Computed values

formula	space group	case	theory	remark	electron affinity [eV]	measured
SnGeS4	-	two-dimensional (2D) nanosheet	SCAN	-	5.54	-
cubic BAs	-	(110) surface plane, d_slab = 15.2 Å	HSE03	-	4.59	-
wurtzite GaSb	P63mc	(10-10) surface, 11.2 Å film	HSE06@PBE	-	3.80	GaSb (zinc blende, F-43m): electron affinity 4.06 eV
BiP2V3C6	-	sheet	HSEsol	doubtful	5.89	-
ScTlCaN2	No. 160	(11-20) surface plane, d_slab = 5.1 Å	GGA-PBEsol	-	2.57	-
CdPbSSe	No. 186	(10-10) surface plane, d_slab = 3.6 Å	GGA-PBE	-	3.69	-
LiAgCl2	No. 166	(10-10) surface plane, d_slab = 6.5 Å	HSE06@PBE	-	4.26	-
sphalerite (ZnS)	-	(110) surface plane, d_slab = 11.4 Å	r2SCAN+D4	-	3.39	electron affinity 3.8 eV ((110) face, photoemission ionisation energy minus band gap)
rutile GeO2	P42/mnm	(001) surface, 8.7 Å film	GGA-PBEsol	-	6.66	-
ZnMg5O6	No. 65	(010) surface plane, d_slab = 12.7 Å	HSE	-	1.58	-
B1 MgO	-	(110) surface plane, d_slab = 8.9 Å	r²SCAN	-	2.22	MgO (Fm-3m): electron affinity 1 eV
Sc2InN3	-	(10-10) slab, approx. thickness: 11 Å, orientation: {211} (parent cubic basis)	PBE+rVV10L	-	3.56	-
Sb4Se3Te3	No. 6	two-dimensional (2D) nanosheet, 2-layer slab	r2SCAN+D3(BJ)	doubtful	4.85	-
ZnWO4	P2/c	(001) surface, 10.0 Å film	GGA-PBE	-	4.52	-
hexagonal La2O2S	No. 164	(11-20) surface plane, d_slab = 4.1 Å	PBE+D3	-	1.73	-
AlInCdS4	-	two-dimensional (2D) nanosheet	HSE06@PBE	doubtful	4.02	-
PaSb2	-	(100) slab, t ≈ 9 Å, outermost Sb atoms replaced with As	r²SCAN	-	4.17	-
Zn2CdMgO4	No. 8	(010) surface plane, d_slab = 6.7 Å	GGA-PBEsol	-	4.37	-
Janus PtSSe	-	two-dimensional (2D) nanosheet, 1L nanosheet	DFT-LDA	doubtful	4.76	-
HfO2	No. 29	(100) surface plane, d_slab = 10.4 Å	GGA-PBEsol	-	3.00	HfO2 (phase not stated): electron affinity 2.7 eV
Al2NP	No. 115	(100) surface plane, d_slab = 5.3 Å	GGA-PBE	-	4.41	-
AuScGe	No. 216	(110) surface plane, d_slab = 4.4 Å	optB88-vdW	-	3.68	-
chalcopyrite AlCuS2	No. 122	(110) surface plane, d_slab = 9.4 Å	GGA-PBE	-	4.05	-
TlAs	-	(110) slab, ~9 Å thick	r2SCAN+D3(BJ)	-	4.49	-
InGaSe2	P-3m1	sheet, 3 layers	r2SCAN+D3(BJ)	doubtful	4.42	-
GeSi2C2Sn	No. 119	(100) surface plane, d_slab = 3.5 Å	r²SCAN	-	3.65	-
BSbO4	No. 82	(100) surface plane, d_slab = 9.6 Å	DFT-LDA	-	4.33	-
MgCdSSe	P3m1	(11-20) surface, 6.3 Å film	r²SCAN	-	3.46	-
AlInS3	No. 161	(11-20) surface plane, d_slab = 9.4 Å	PBE0@PBE	-	4.12	-
TaNO	No. 12	(100) surface plane, d_slab = 12.4 Å	GGA-PBE	-	4.61	-
CdHgSe2	P3m1	(11-20) surface, 8.7 Å film	DFT-LDA	-	4.76	-
β-Ge3N4	P63/m	(0001) surface, 4.7 Å film	PBE+D3	-	5.57	-